Calculated properties

With DD-r²SCAN, we obtain for a manganese-for-yttrium substitution in cubic yttria (lowest formation energy configuration for each q) (remark: the supercell may bias an open shell's anisotropy; not checked against measurements) a lowest eigenvalue of the elastic dipole tensor in charge state -1, with the Fermi level at the VBM (positive for lattice expansion) of -3.9 eV, a middle of the three eigenvalues of the elastic dipole P, charge state q = -1, Fermi level pinned at the VBM, P > 0 for expansion of -3.9 eV and a maximum eigenvalue of the elastic dipole tensor Pij for q = -1 and EF = E_VBM (positive = expansive) of -0.6 eV. Calculations on N at the bcc Mo Σ9 (114)[11̄0] symmetric tilt GB (area per solute atom of 0.84 nm²) with PBEsol (remark: the same calculation in r2SCAN missed its lab check) yield an energy change on moving the solute from an interstitial site in bulk Mo to the most stable segregation site of -2.26 eV. Calculations on the P21/c monoclinic phase of Hf₀.₅Zr₀.₅O₂ with Mg dopants at 3.12% of cation sites and charge-neutralizing O vacancies at 1.56% of sites (in-plane cell vectors of the polar phase's (111) plane scaled by +1% biaxial strain, own orientation of lowest energy, one special quasi-random Zr₁₆Hf₁₅MgO₆₃ cell) with r²SCAN+rVV10 (remark: not checked against measurements) yield a shortest cell edge in the pseudocubic setting of 4.940 Å, a length of the middle pseudocubic axis of 5.082 Å and a long-axis lattice parameter of the pseudocubic cell of 5.295 Å. With optB88-vdW//r²SCAN+rVV10, we obtain for the reaction Cl* + Si2H6 → SiH3* + SiH3Cl on Si₀.₅Ge₀.₅(100)(2×1) at 1 ML Cl coverage (one Cl on each dimer atom) (simulation cell cross-section 1.22 nm²) (remark: r2SCAN+rVV10 missed its lab check on barriers; a lower, reacted state exists; one random arrangement of the alloy) a reaction barrier from the adsorbed state of 1.70 eV. Calculations on a Pbcn ZrO₂ (110) slab in vacuum (2 cation layers) (indexed with a = 5.0 Å, b = 5.6 Å, c = 5.2 Å, no adsorbates, symmetry imposed) with HSE06 on r²SCAN+rVV10 geometries (remark: not checked against measurements; the Pbcn crystal isn't quite a minimum; keeps its phase only while its symmetry is held) yield a γ_surf (mean of both faces) of 1.31 J/m², an energy with respect to the bulk monoclinic (P21/c) phase of 911.0 meV per cation and an abs. face-to-face vacuum-level offset of 0.00 eV. With HISS, we obtain for an O vacancy near the interface of SiO2 on GaN(1-100) (1.4 Å into the amorphous SiO2 from interface 2, at a site bonded to 2 Si) (remark: one site in one model; the same calculation in HSE06 missed its lab check) a U_eff = E(q+1) + E(q−1) − 2E(q) at q = +1 of -0.62 eV. Calculations on an inhibitor layer of butyltrihydroxysilane (bound by Si(nBu)(OH)3 + NH2* → SiC4H11O3* + NH3) on amorphous Si3N4 with 4.3 NH2 and 4.3 NH per nm² (1.16 nm² cell) with rev-vdW-DF2//r²SCAN+rVV10 (remark: r2SCAN+rVV10 missed its lab check on layers' densities and losses; one patch of a glass that a learned potential made; the slab has a lower form) yield a reaction energy per additional molecule on increasing the coverage from 0 to 0.9 nm⁻² of -1.54 eV, a reaction energy per additional molecule on increasing the coverage from 0.9 to 1.7 nm⁻² of -1.50 eV, a reaction energy per additional molecule on increasing the coverage from 1.7 to 2.6 nm⁻² of -1.39 eV, a reaction energy per additional molecule on increasing the coverage from 2.6 to 3.4 nm⁻² of -1.26 eV and a reaction energy per additional molecule on increasing the coverage from 3.4 to 4.3 nm⁻² of -0.74 eV. Calculations on the reaction O-[C8H11O2Si]* + Hf(NMe2)4 → O-Hf(NMe2)3* + [C8H11O2Si]NMe2* (Hf(NMe2)4 = tetrakis(dimethylamido)hafnium) at a full inhibitor layer of trimethoxy(phenyl)silane (bound by SiPh(OMe)3 + H* → SiC8H11O2* + CH4O; 2.5 per nm²), less one molecule per cell, on non-crystalline HfO₂ with 6.7 surface OH groups per square nanometer (1.19 nm² periodic slab, gas held at 10 Pa) with transition-state theory on rev-vdW-DF2//r²SCAN+rVV10 (remark: not checked against measurements; an unconfirmed saddle; one patch of a glass that a learned potential made; the product can fall back, so it assumes a further step that takes 1 s; the reference layer relaxed to a lower form; with estimated vibrations) yield a log10(net TOF / s⁻¹) at 150 °C, without competing reactions of -27.6, a log10(net TOF / s⁻¹) at 250 °C, without competing reactions of -26.3 and a log10(net TOF / s⁻¹) at 350 °C, without competing reactions of -25.4. With HSE06, we obtain for Sn on Si's site in alpha-quartz SiO2 (space group P3221) (charge -1, spin 1/2, about C1 symmetry, nucleus: O with 1 Si at 1.57 Å and 1 Sn at 1.99 Å, 1.99 Å from the atom with the most spin) (remark: a lower, rearranged state exists) a ¹⁷O A-tensor eigenvalue of smallest magnitude of -40.4 MHz, a ¹⁷O HFC principal value Aii (second largest in magnitude) of -40.5 MHz, an oxygen-17 hyperfine interaction tensor eigenvalue farthest from zero of -49.3 MHz and a core-polarization contribution to the ¹⁷O isotropic hyperfine coupling constant of 1.20 MHz. With detailed balance with unit sticking on r²SCAN+rVV10//rev-vdW-DF2, we obtain for iPr-dad adsorbed on Ni-terminated δ-Ni2Si(100) (axes b < a < c) (iPr-dad: 1,4-diisopropyl-1,4-diazabutadiene) (remark: the same calculation in rev-vdW-DF2 missed its lab check on binding energies) a log10 k_des(200 °C) in s⁻¹ of -12.6, a log10 k_des(300 °C) in s⁻¹ of -7.0 and a log10 k_des(400 °C) in s⁻¹ of -3.0. Calculations on a neutral Be atom interacting with a neutral Ca atom in vacuum (zero of energy at infinitely separated atoms, lowest electronic state obtained) with scalar-relativistic LDA (remark: not checked against measurements) yield an interatomic potential energy U(r) at r = 0.7 Å of 98.50 eV, an interatomic potential energy U(r) at r = 0.8 Å of 63.68 eV, an interatomic potential energy U(r) at r = 0.9 Å of 40.83 eV, an interatomic potential energy U(r) at r = 1 Å of 26.36 eV, an interatomic potential energy U(r) at r = 1.1 Å of 17.42 eV and an interatomic potential energy U(r) at r = 1.2 Å of 11.94 eV. With harmonic transition-state theory on r²SCAN+rVV10//rev-vdW-DF2, we obtain for the reaction SiIN(C(CH3)(NCH(CH3)2))(CH(CH3)2)* → iPr-amd* + SiI* on Si-terminated CoSi2(111) (iPr-amd: N,N'-diisopropylacetamidinate) (remark: the same calculation in rev-vdW-DF2 missed its lab check on barriers) a log10(kf/s⁻¹) at 200 °C of -1.8, a log10(kf/s⁻¹) at 300 °C of 0.7, a log10(kf/s⁻¹) at 400 °C of 2.5 and a log10 of the backward rate constant in site⁻¹ s⁻¹ at 300 °C and unit coverages of -1.8. Calculations on ZnO (space group P63mc) doped with 1.2×10²¹ cm⁻³ Ga (2.78% of the Zn sublattice) (periodic neutral impurities, r2SCAN lattice of the undoped host, spin-orbit coupling neglected) with LAK on r²SCAN geometries (remark: not checked against measurements) yield a calculated bandgap of the undoped material of 1.465 eV. Calculations on benzotriazole adsorbed on bare ruthenium(0001) (simulation cell cross-section 1.01 nm²) with r²SCAN+rVV10 yield a non-dissociative adsorption energy (negative if bound) of -3.14 eV. With r²SCAN+rVV10, we obtain for Hf(NEtMe)4 adsorbed on bare Cu2O(111) (coverage 0.81 per nm², intact) (remark: not checked against measurements) an adsorption energy (negative if bound) of -3.80 eV. With ωB97M-V/SMD//B3LYP-D4, we obtain for the aqueous wet-etch step in which two HF together break the Si-O bond of the SiO₂ model Si(OH)₂F-OSiH₃ (reactants plus 3 explicit H2O, preformed etchant complex conc. 1 M, associative mechanism) (remark: this method missed its lab check) an electronic energy change on forming the reactant complex from the isolated reactants of -40.2 kJ mol⁻¹, an electronic energy ΔE of transition state 1 (4 hydrogen transfers and Si–F bond formation) referenced to the free reactants of -13.6 kJ mol⁻¹, an electronic energy of intermediate 1 (adduct) referenced to the infinitely separated reactants of -56.3 kJ mol⁻¹, a ΔE(TS2, 2 H transfers) relative to separated reactants of -36.2 kJ mol⁻¹, an E_elec rel. to isolated reactants (2nd intermediate, adduct) of -55.6 kJ mol⁻¹ and an electronic energy of the third transition state (Si–O bond breaking with hydrogen transfer) with respect to the isolated reactants of -25.9 kJ mol⁻¹. Calculations on an Al atom (bonded to 5 O at 1.82 to 1.97 Å; 1.6 Å from the defect's centre; 0.1 Å into the amorphous HfO2 from the interface) at an O vacancy (charge +1; spin moment 1 μB; 1.7 Å into the amorphous HfO2 from the interface) in a stack of amorphous HfO2 on amorphous Al2O3 with PBEsol ΔSCF on HSE06 geometries (remark: atoms' shifts narrowly missed their lab check; one small model of the interface; includes a wider rearrangement of the stack; the carrier is trapped on other atoms nearby; the frozen core made Al's shifts 12% off in test molecules) yield an Al 2p core-level shift in the initial-state approximation, with respect to the same atom in the absence of the defect of -0.07 eV and a final-state (screening) contribution to the Al 2p binding energy shift relative to the same atom in the defect-free structure of -0.03 eV. With r²SCAN+rVV10, we obtain for the reaction PH3(g) → PH2* + H* (dissociative adsorption) at the two atoms of one dimer (bare Ge and bare Ge) on adsorbate-free Ge₀.₈₇₅Sn₀.₁₂₅(001)-(2×1) with its in-plane lattice constrained to that of Ge (−1.9%) (periodic surface cell, 2.56 nm²) (remark: this method missed its lab check on barriers; one random arrangement of the alloy) an energy barrier measured from the adsorbed state of 0.87 eV, an ETS − E(separated reactants) of -0.15 eV and a backward reaction barrier of 1.38 eV. With r2SCAN, we obtain for an In atom (with a share of the trapped electrons; neighbours O at 2.16, 2.18, 2.18 and 2.59 Å; nearest metal Zn at 3.03 Å; 2.01 Å from the defect) at an O vacancy (charge 0; the missing O was bonded to 2 In and 1 Zn; nearest metals In at 2.0 Å, Zn at 2.1 Å, In at 2.6 Å, In at 2.7 Å and Ga at 3.4 Å) in non-crystalline In–Ga–Zn oxide with [In]:[Ga]:[Zn] = 3:1:1 (remark: such values missed their lab check, which had only other elements; a learned potential made the glass; it may ionize in a larger cell) an indium-115 quadrupolar coupling C_Q of 158 MHz and a η (EFG) of 0.62. With RPBE on rescaled r²SCAN geometries, we obtain for a free-standing [0001] NW (diameter 1.06 nm) of tungsten carbide (WC) (space group P6̄m2) (wire stoichiometry W₁₂C₁₂, 24 atoms in the 1D unit cell, temperature 300 K, axial current flow) (remark: not checked against measurements; functionals differ widely on its moments) a conductance in the ballistic limit of 8.63 G₀, a conductance per unit cross-section in the ballistic limit of 0.747 ×10¹⁵ S/m², a ballistic conductance per area normalized to the bulk value of 3.26, a conductivity relative to bulk at the same constant relaxation time of 2.26 and a relative contribution of the higher-conductance spin channel to the ballistic conductance of 50 %. With r2SCAN, we obtain for a Zn atom (with a share of the trapped electrons; neighbours O at 1.95 and 2.09 Å; nearest metal Ga at 2.49 Å; 1.45 Å from the defect) at an O vacancy (charge 0; the missing O was bonded to 1 Ga and 2 Zn; nearest metals Zn at 1.4 Å, Ga at 1.5 Å, Zn at 2.2 Å, Ga at 3.2 Å and Ga at 3.5 Å) in amorphous Ga-Zn oxide (Ga:Zn = 1:2) (remark: not checked against measurements; a learned potential made the glass; with the core hole its sign may differ) an initial-state ΔBE(Zn 1s) vs. the Zn mean in the defect-free film of 0.95 eV and an initial-state contribution to the Zn 1s binding energy shift, referenced to the same atom with no defect present of 0.90 eV. With PBEsol, we obtain for Zr₂CuGe₄ (space group Cmcm) (r2SCAN-relaxed structure, c < a < b) a (ρ₀λ)_a, constant mean free path of 17.7 ×10⁻¹⁶ Ω m², a ρλ along the b axis at constant λ of 49.1 ×10⁻¹⁶ Ω m², a ρ₀λ product along c (constant mean free path approximation) of 19.6 ×10⁻¹⁶ Ω m² and a product of bulk resistivity and electron mean free path ρ0λ (constant λ, conductivity averaged over directions) of 23.5 ×10⁻¹⁶ Ω m². With r²SCAN+rVV10, we obtain for a wurtzite AlN (101̄0) slab model (space group P63mc, 6 cation layers, no substrate) (cell: 2×1, cell area: 31 Å², H₂O uptake: 1 per face per cell) (remark: not checked against measurements) a mid-film polar off-centering as a proportion of bulk, measured along the bulk off-centering direction of 100 %, a magnitude of the lateral cation–anion polar displacement at the film's mid-thickness of 0.588 Å and a magnitude of the relative cation–anion displacement along the surface normal in the middle of the slab of 0.000 Å. Calculations on the decomposition of adsorbed CHCHC to adsorbed C₂H₂ and adsorbed atomic carbon over the Mo/N-terminated (001) surface of β-Mo₂N with harmonic transition-state theory on optB88-vdW//rev-vdW-DF2 (remark: the same calculation in rev-vdW-DF2 missed its lab check on barriers; the surface itself rearranges) yield a log10(kf/s⁻¹) at 200 °C of 5.3, a log10(kf/s⁻¹) at 300 °C of 6.6, a log10(kf/s⁻¹) at 400 °C of 7.5 and a log10 of the backward rate constant in site⁻¹ s⁻¹ at 300 °C and unit coverages of -2.7. With r²SCAN-D4//ωB97X-D3(BJ), we obtain for the gas-phase ion-pair formation e⁻ + RhCp2 → RhCp⁺ + Cp⁻ + e⁻ (remark: not checked against measurements) a thermodynamic threshold (T = 0 K) of 8.64 eV. Calculations on aq. HO₂⁻ oxidation of SiH₂F-SiH₃ (Si-Si bond, Si cluster model) (stepwise oxidation mechanism, 3 additional explicit waters, etchant concentration 1 mol/L) with LC-ωPBE-D3(BJ)/SMD//B3LYP-D4 (remark: this method missed its lab check; no saddle was found, so a constrained structure stands in for it; in ωB97M-V/SMD it lies below a neighboring minimum, so is no barrier from that side) yield a G(TS1) − G(separated reactants) for Si–O formation at 25 °C of 12.9 kJ mol⁻¹. Calculations on Si on As's site at the As core of the Frank partial of vacancy type in GaAs (space group F-43m) (Burgers vector 1/3⟨111⟩, line along ⟨110⟩, fault plane (111), lowest core structure found, one defect per 16.0 Å of line) with r2SCAN yield a dNN(Si) at the dislocation core, q = -1 of 2.4 Å, a Löwdin charge on Si at the dislocation core in charge state -1 of 0.05 e, a distance of the lowest-energy site from the dislocation core centre, charge state -1 of 4.1 Å and an excess Voronoi volume, in the undecorated dislocation core, of the lowest-energy site for defect charge -1 of 13.4 %. Calculations on Si-site Sn at the (111) ESF in silicon (Si) (space group Fd3̄m) (charge state 0) with r²SCAN (VASP) yield a defect relaxation volume away from the fault, in the bulk-like region of 11.7 Å³. Calculations on ferroelectric perovskite cadmium titanate (space group Pna2₁) with DD-PBE0 on r²SCAN+rVV10 geometries yield a calculated VBM–CBM gap of 3.68 eV. Experimentally, CdTiO3 (Pnma) has a band gap of 2.8 eV (powder, diffuse reflectance). Calculations on oxygen vacancy near the a-HfO₂/a-InGaZn₄O₇ interface (1.8 Å into the amorphous HfO2 from interface 1, total charge +2, reaction: H in the O vacancy + H on a nearby anion → the vacancy + H2) with r²SCAN + harmonic transition-state theory (remark: one path at one site in one model; may include a change elsewhere in the stack; only H's modes are counted, with one too many at the saddle; no tunnelling; not checked against measurements) yield a reverse H/D kinetic isotope effect at 125 °C of 1.1 and a reverse H/D kinetic isotope effect at 400 °C of 1.2. Calculations on the reaction Sc(SiH₃)Cl₂(g) → ScCl₂(g) + SiH₃(g) with B2GP-PLYP-D3(BJ)//ωB97X-D3(BJ) (remark: not checked against measurements) yield a bond strength (BDE, 0 K) of 2.52 eV. With ωB97M-V//ωB97X-D3(BJ), we obtain for gaseous SiPh(OMe) (name: methoxo(phenyl)silicon) a Si 3p weight in the excess-electron MO of the relaxed anion of 66 %, a C 2p weight in the excess-electron MO of the relaxed anion of 26 %, an O 2p weight in the excess-electron MO of the relaxed anion of 5 % and a root-mean-square (RMS) radius of the orbital occupied by the extra electron in the geometry-optimized anion of 2.5 Å.